We ran r2SCAN+D3(BJ) on COS (R3m) and found that its average volume per atom is 20.8 Å3/atom.
When cubic Rb₂UBr₆ (Fm3̄m) is calculated with r²SCAN, the average volume per atom is 37.0 Å3/atom.
We ran r2SCAN+rVV10 on monoclinic C₈H₆O₂ (P2₁/c) and found that its average volume per atom is 9.7 Å3/atom.
When SnGe3Si6 (Imm2) is calculated with MACE-MPA-0 (machine-learned potential), the average volume per atom is 22.5 Å3/atom.
We ran rVV10 on rhombohedral CH₆BF₄N₃ (R3m) (at 1 GPa) and found that its average volume per atom is 8.5 Å3/atom. Measurements on CH6BF4N3 (R3m) at ambient pressure find a volume of 9.73 Å³/atom (diffraction).
We ran r²SCAN on rhombohedral Al₇Sb₅As₂ (R3m) (at 4.5 GPa) and found that its average volume per atom is 25.8 Å3/atom.
We ran r²SCAN on Lu2N (P63mc) and found that its average volume per atom is 18.8 Å3/atom.
When tetragonal RhNi₃Cu₄ (I4/mmm) is calculated with GGA-PBEsol, the average volume per atom is 11.3 Å3/atom.
We ran r²SCAN on trigonal CsGeBiI₆ (P3̄1m) and found that its average volume per atom is 48.2 Å3/atom.
When C11H15CuCl2N2O2 (P1) (at 4 GPa) is calculated with rVV10 (remark: doubtful: the cell isn't fully relaxed), the average volume per atom is 8.4 Å3/atom.
We ran GGA-PBEsol on monoclinic YWAs₃ (P2₁/m) (-1.5% biaxial strain in the (001) plane) and found that its average volume per atom is 28.8 Å3/atom.
When tetragonal La₂NiCd₄Ge₂ (I4/mmm) is calculated with MACE-MPA-0 (machine-learned potential), the average volume per atom is 24.2 Å3/atom.
We ran r²SCAN on trigonal Pb₅CdSeTe₅ (P3m1) (-0.8% biaxial strain in the (0001) plane) and found that its average volume per atom is 32.5 Å3/atom.
We ran r²SCAN on tetragonal Mo₄Ag (I4/m) and found that its average volume per atom is 16.0 Å3/atom.
We ran GGA-PBEsol on tetragonal Fe₅B₂Si (I4/mcm) (at 3 GPa) and found that its average volume per atom is 9.4 Å3/atom.
When trigonal Sr₂In₆Cd (P3̄m1) is calculated with r²SCAN, the average volume per atom is 28.0 Å3/atom.
When NiVO4 (Imma) (-1.2% biaxial strain in the (001) plane) is calculated with CHGNet 0.3.0 (machine-learned potential), the average volume per atom is 10.1 Å3/atom.
When tetragonal Ti₃Ru₂Ir (I4/mmm) is calculated with GGA-PBEsol, the average volume per atom is 14.2 Å3/atom.
We ran HSE on alpha-trizinc diphosphide (P4₂/nmc) and found that its average volume per atom is 18.6 Å3/atom. When Zn3P2 (P42/nmc) is measured, the volume is 18.59 Å³/atom (diffraction).
When monoclinic Ca₃MgZn₂N₂As₂ (Pm) is calculated with r²SCAN, the average volume per atom is 18.6 Å3/atom.
When orthorhombic Ga₂TaSbO₈ (Cmmm) (at 6 GPa) is calculated with MACE-MPA-0 (machine-learned potential), the average volume per atom is 10.9 Å3/atom.
When trigonal CdNi₂Br₆ (P3̄1m) is calculated with r2SCAN+rVV10, the average volume per atom is 25.3 Å3/atom.
When rhombohedral Cu₃Se₂ (R32) (+1.2% biaxial strain in the (0001) plane) is calculated with r²SCAN, the average volume per atom is 16.9 Å3/atom. Experiment gives unstrained Cu3Se2 (P-421m) a volume of 17.54 Å³/atom (diffraction).
When pyrite-type platinum diantimonide is calculated with r²SCAN, the average volume per atom is 22.9 Å3/atom. As measured, PtSb2 (Pa-3) has a volume of 22.28 Å³/atom (diffraction).